DFT results

According to DFT-r2SCAN, the (100) surface plane of Cd₅SSe₄ (No. 119) (4.3 Å film) has a calculated smallest valence-to-conduction band gap at the same k-point of 2.272 eV.

At the DFT-r2SCAN level, In3GaTe4 (Cmmm) shows a mean density of states in a window of roughly ±0.4 eV centred on EF of 0.411 states/eV per atom.

At the optPBE-vdW level, Mn_Ti (site 1 of 2) in Ti₃Pt₂PdZn₂Al (No. 38) (11.1% Mn) shows a mean density of states in a window of roughly ±0.4 eV centred on EF of 0.701 states/eV per atom, a spin polarization ratio near the Fermi energy of 3.55 %, a net spin magnetic moment per cell of 1.703 μB and a max. atomic spin moment ms of 3.388 μB.

At the optB88-vdW level, a (010) film of Ca2PtP (about 9 Å thick (on the ordered crystal's own axes), with Sr for the outermost Ca) shows a mean density of states in a window of roughly ±0.2 eV centred on EF of 0.495 states/eV per atom.

According to DFT-HSE06, Sn_As in CaPd₂PAs (No. 107) (1 in 9) (remark: doubtful: it includes the strain energy of another functional's geometry) has a substitution energy of 0.55 eV.

At the DFT-PBEsol level, Y2PtNi3Si4 (P-4m2) shows a mean density of states in a window of roughly ±0.4 eV centred on EF of 0.467 states/eV per atom.

According to DFT-PBEsol, a slab model of the (010) surface of Ca₃YZr₂N₆ (about 10 Å thick ({11-20} on the underlying hexagonal axes)) has a mean density of states in a window of roughly ±0.2 eV centred on EF of 0.641 states/eV per atom.

According to HSE06+D3(BJ), Ru_Ga in beta-GaSe (No. 194) (1 in 16) has a calculated largest energy gap near the Fermi level of 0.269 eV and a calculated occupied-unoccupied gap of 0.000 eV. Experimentally, undoped GaSe (P63/mmc) has a band gap of 2.0 eV.

At the DFT-r2SCAN level, the (100) surface plane of Hf₂RuGe₂ (No. 127) (12.8 Å film) shows a surface formation energy of 2.05 J m-2.

According to sX-LDA, a sheet of Ge2Si10H3 (with Br for the outermost H) has an IP of 5.80 eV.

At the HSE06+D3(BJ) level, a 2D form of Bi₂O₂BrI (No. 99) (1 layer) (remark: doubtful) shows an E_vac − E_CBM of 4.71 eV.

At the TM level, Ca_Ta in C15 Laves phase TaV₂ (1 in 8) shows a substitution energy of 4.19 eV.

At the DFT-HSE06 level, the (101) surface plane of Sc₂Cu₂Bi (No. 127) (10.0 Å film) shows a mean density of states in a window of roughly ±0.2 eV centred on EF of 0.356 states/eV per atom.

At the DFT-HSE06 level, the (110) surface plane of Ti₄MoCo₃ (No. 123) (6.4 Å film) shows a mean density of states in a window of roughly ±0.2 eV centred on EF of 0.609 states/eV per atom.

According to DFT-HSE06, the (112̄0) surface plane of FrK₂H₃ (No. 164) (8.3 Å film) has a calculated smallest valence-to-conduction band gap at the same k-point of 3.183 eV.

At the r2SCAN+rVV10 level, the (101̄0) surface plane of YCu₃Ga₂ (No. 194) (10.6 Å film) shows a mean density of states in a window of roughly ±0.2 eV centred on EF of 0.422 states/eV per atom.

According to DFT-r2SCAN, the (100) surface plane of MgAg₂TiS₄ (No. 82) (5.6 Å film) has an IP of 6.08 eV.

According to OFR2, In substituting for Mo (site 2 of 2) in VMo2TaS8 (Pmm2) (1 in 4) has a mean density of states in a window of roughly ±0.4 eV centred on EF of 0.510 states/eV per atom.

According to MACE-MPA-0 (machine-learned potential), Oᵢ[0] in Sr₂AgGeSi₂ (No. 69) (24-atom cell, from the pure elements) has an E_f of -3.73 eV.

According to MN15, In_Hg in CuHgF₅ (No. 2) (1 in 4) (remark: doubtful) has a calculated largest energy gap near the Fermi level of 2.461 eV and a calculated occupied-unoccupied gap of 2.461 eV.

At the DFT-r2SCAN level, Ba₅RhAu₂ (No. 55) shows a V/N of 37.3 A^3/atom.

At the DFT-r2SCAN level, the (11-20) surface of Co4PtNi2 (R3m) (6.4 Å film) shows a surface formation energy of 2.16 J m-2.

At the DFT-r2SCAN level, the (100) surface plane of YIr₂P₂ (No. 129) (8.2 Å film) shows a mean nearest-neighbor separation of 2.451 angstrom, a distance between the top and bottom atomic planes of the slab of 6.684 angstrom and a closest atom–atom distance of 2.282 angstrom.

At the DFT-HSE06 level, Ti₂W₂CN (No. 119) shows a mean density of states in a window of roughly ±0.2 eV centred on EF of 0.534 states/eV per atom.

According to PET-OMAD-S (machine-learned potential), Hf6Sn2Ge (P-62m) has an enthalpy of formation of -0.51 eV atom⁻¹.

According to r2SCAN+rVV10, P_S in SnS (No. 11) (1 in 16) has an a-axis lattice constant of 4.358 angstrom, a lattice constant b of 3.930 angstrom, a c lattice constant of 5.918 angstrom, an avg. dopant–NN distance (3 neighbors) of 2.636 angstrom and a volumetric strain based on volume per atom of -0.569 %.

According to DFT (LDA), a neutral Ru vacancy (next to 3 Ga and 6 U) in URuGa (P31m) (27-atom cell) (remark: doubtful) has a net spin magnetic moment per cell of 0.000 μB.

According to SevenNet-l3i5 (machine-learned potential), the (010) surface plane of Cd₃S₂Te (No. 44) (6.4 Å film) has a surface formation energy of 0.34 J m-2.

According to DFT-r2SCAN, Sb_W in wolframite NiWO₄ (1 in 4) (remark: not the ground state) has a net spin magnetic moment per cell of 7 μB and a max. atomic spin moment ms of 1.656 μB.

At the DFT-PBEsol level, the (10-11) surface of Sn4Bi2P (R-3m) (3.7 Å film) shows a surface formation energy of 0.54 J m-2.

At the PBEsol+D3 level, Ag₄TeSeS₆ (No. 1) shows a calculated band gap Eg of 1.32 eV.

According to DFT-HSE06, the (110) surface plane of Mg₂ScPd (No. 216) (7.1 Å film) (remark: doubtful: it includes the strain energy of another functional's geometry) has a surface formation energy of 0.96 J m-2.